Calculated properties

[vdW-DF-cx] monoclinic BGSe (Pc): E_f = -0.86 eV per atom
[revTPSS] L12 FePt₃ (Pm3̄m): E_f = -0.21 eV per atom; vs experiment: formation enthalpy -82.78 kJ/mol, or -0.2145 eV/atom (high-temperature direct synthesis calorimetry)
[rev-vdW-DF2] monoclinic GdCd₄O(BO₃)₃ (Cm): magnetic moment = 0.39 μ_B/atom
[PBE0] monoclinic Ba₂ZnV₂O₈ (P2₁/c): theoretical direct band gap = 6.04 eV
[r2SCAN meta-GGA] antifluorite beryllium carbide: modulus of elasticity in shear (isotropic) = 243 GPa, effective isotropic Young modulus Y = 523 GPa, isotropic Poisson ratio ν = 0.0784, C11 = 606 GPa, C12 = 7.5 GPa, C13 = 7.5 GPa; vs experiment: Young's modulus 314 GPa (antifluorite, 273 K), Poisson's ratio 0.1
[BEEF-vdW] spinel cadmium chromium sulfide (Fd3̄m): m_spin(Cr) = 2.81 μB; vs experiment: ordered moment 3 μB (normal cubic spinel, single crystal, for Cr, 2 K, SQUID magnetometry)
[vdW-DF2] CoBr2 (P-3m1): C33 = 24.0 GPa, C44 = 4.7 GPa, C66 = 15.8 GPa
[AM05] monoclinic Pb₂Nb₂O₃(SeO₃)₄ (C2/c): theoretical VBM–CBM gap = 2.80 eV; vs experiment: Pb2Nb2O3(SeO3)4 (monoclinic): band gap 3.15 eV
[DFT (PBE)] tetragonal Cr₅Si₃: mean atomic volume = 11.8 A^3/atom; vs experiment: volume 12.18 Å³/atom (diffraction)
[r2SCAN meta-GGA] Mn5Si3-type Y₅Si₃: lattice constant a = 8.455 Å, c lattice constant = 6.399 Å; vs experiment: a = 8.403, c = 6.303 Å (Mn5Si3 type)
[r2SCAN+rVV10, corrected for spin-orbit coupling] cubic potassium tantalate (Pm3̄m): E_f = -2.98 eV per atom; vs experiment: formation enthalpy -1408 kJ/mol (perovskite, powder, calorimetry)
[AFQMC] germanium, structure from r2SCAN relaxation (remark: in a supercell of 8 atoms, carried to the infinite crystal by the RPA): mean atomic volume = 22.4 A^3/atom; vs experiment: volume 22.63 Å³/atom (298 K, diffraction)
[r2SCAN+D3] rhodium: vL = 6.43 km/s, transverse sound speed cT = 3.67 km/s, Debye characteristic temperature = 507 K; vs experiment: longitudinal speed of sound 6 km/s, transverse speed of sound 3.465 km/s (polycrystal, 293 K), Debye temperature 480 K (0 K)
[DFT (PBE)] TmAu3 (Pmmn): lattice constant a = 5.011 Å, unit-cell parameter b = 6.119 Å, c lattice constant = 5.130 Å; vs experiment: a = 5.068, b = 6.03, c = 4.93 Å (diffraction, on the paper's own axes)
[rev-vdW-DF2] orthorhombic ScSI (Pmmn): mean atomic volume = 29.2 A^3/atom
[r2SCANh] wurtzite CdSe (P63mc): electronic contribution to the dielectric constant = 5.98; vs experiment: electronic permittivity 5.98 (wurtzite, directional average)
[r2SCANh] γ-tungsten trioxide, structure from r2SCAN relaxation: theoretical VBM–CBM gap = 2.77 eV; vs experiment: band gap 2.8 eV (approximate)
[LAK] Zr2SnC MAX phase (P63/mmc): modulus of elasticity in shear (isotropic) = 85.8 GPa, effective isotropic Young modulus Y = 211 GPa, isotropic Poisson ratio ν = 0.229, C11 = 233 GPa, C12 = 70.4 GPa, C13 = 78.7 GPa; vs experiment: Young's modulus 178 GPa (211 MAX phase)
[HSE06 hybrid DFT] zircon-type yttrium arsenate: E_f = -2.52 eV per atom
[revPBE+D3] ceria (CeO₂) (Fm3̄m) (remark: without LO-TO splitting): highest-frequency Γ mode without LO–TO splitting = 430 cm-1; vs experiment: highest zone-centre phonon 462 cm⁻¹ (cubic fluorite, powder, Raman spectroscopy)
[r2SCAN+rVV10] Pb7Bi4Se13 (C2/m): E_f = -0.57 eV per atom
[G₀W₀@r2SCAN] alpha-zirconium tungstate, structure from r2SCAN relaxation: theoretical direct band gap = 6.07 eV; vs experiment: band gap 4.0 eV
[r2SCAN+D4] antifluorite magnesium plumbide: mean atomic volume = 26.3 A^3/atom; vs experiment: volume 26.38 Å³/atom (293 K, diffraction)
[vdW-DF2] hexagonal K₃SmGa₃B₁₂S₁₂I (P6₃22): lattice constant a = 13.073 Å, c lattice constant = 9.562 Å; vs experiment: a = 12.921, c = 9.318 Å (293 K, diffraction)
[DFT-LDA] Nd4InSbS9 (P43212): E_f = -1.59 eV per atom
[r2SCAN0] rock-salt lithium hydride: B0 = 37 GPa; vs experiment: bulk modulus 31.5 GPa (single crystal, 298 K, 7Li isotope, adiabatic)
[rVV10] MgAgAs-type hafnium nickel tin: E_f = -0.57 eV per atom
[PBE0] marcasite-type iron diselenide: theoretical VBM–CBM gap = 2.65 eV; vs experiment: band gap 0.9 eV
[DFT (PBE)] cubic cesium silver bismuth chloride: mean atomic volume = 32.9 A^3/atom; vs experiment: volume 31.43 Å³/atom (293 K, diffraction)
[PBE0] tetragonal hafnium germanate (I4₁/a): theoretical direct band gap = 7.15 eV
[vdW-DF-cx] rhombohedral antimony triiodide: E_f = -0.32 eV per atom; vs experiment: formation enthalpy -23 kcal/mol (BiI3 type, 298 K)
[revTPSS] Th2Se5 (Pbcn): E_f = -1.65 eV per atom